Computed values

Q: What does DFT-r2SCAN give for VTaO5 (I4mm) (remark: doubtful: it includes the strain energy of another functional's geometry)?
A: The formation enthalpy is -2.58 eV/atom.

Task: estimate the PET-OMat-S (machine-learned potential) result for Au4Ag5Sn3 (P3m1) (-2.4% biaxial strain in the (0001) plane).
Answer: average volume per atom 19.5 Å^3/atom

Q: What does HSE06@PBE give for Zn2CdMg3Se6 (P3m1) (shear strain of +2.25% between the [1-100] and [0001] directions)?
A: The calculated band gap Eg is 2.05 eV.

Q: What does PET-MAD-S 1.6 (machine-learned potential) give for Sn2NiAg5 (Pmm2) (at a pressure of 9 GPa)?
A: The average volume per atom is 16.4 Å^3/atom.

Task: estimate the DFT-PBEsol result for NiCoSe2 (P-3m1) (ε_biax = -1% in the (0001) plane).
Answer: calculated band gap Eg 0.00 eV

Task: estimate the DFT-PBEsol result for Cd2HgSeTe2 (I-4m2) (remark: without LO-TO splitting).
Answer: highest phonon wavenumber at q = 0 (without LO–TO splitting) 167 cm⁻¹

Task: estimate the DFT-PBEsol result for TiZn3 (Pm-3m) (on the lattice of VZn3).
Answer: incompressibility 159 GPa

Task: estimate the PBE+U result for FeCrCaO4 (Pmmn).
Answer: formation enthalpy -2.45 eV/atom

Q: What does DFT-r2SCAN give for LiWO3 (Pm-3m)?
A: The average volume per atom is 11.5 Å^3/atom.

Task: estimate the PW91 result for ordered Ge2.5Si0.5N4 (R-3m).
Answer: hole eff. mass (directional harmonic avg.) 0.781 m0

Task: estimate the MS2 result for PdGe (P63/mmc).
Answer: calculated band gap Eg 0.00 eV

Task: estimate the revTPSS result for ordered Ta0.75Nb0.25C (Cmmm) (-3% [010] uniaxial strain).
Answer: mean density of states in a window of roughly ±0.2 eV centred on EF 0.324 states/eV per atom

Q: What does SevenNet-l3i5 (machine-learned potential) give for TaCs2Cl6 (Fm-3m)?
A: The average volume per atom is 33.7 Å^3/atom.
In experiments on it, the volume is 30.10 Å³/atom (200 K, diffraction).

Task: estimate the DFT-r2SCAN result for Cr3MgLi2O8 (R-3m).
Answer: maximum atom-resolved spin moment 2.110 μ_B

Task: estimate the DFT-PBE result for Zn3P2 (Ia-3).
Answer: calculated minimum direct band gap 0.373 eV
In experiments on Zn3P2 (P42/nmc), the band gap is 1.51 eV (300 K).

Q: What does PBEsol+U give for ordered PbS0.5Se0.5 (P3m1)?
A: The average electron effective mass is 0.27 m0.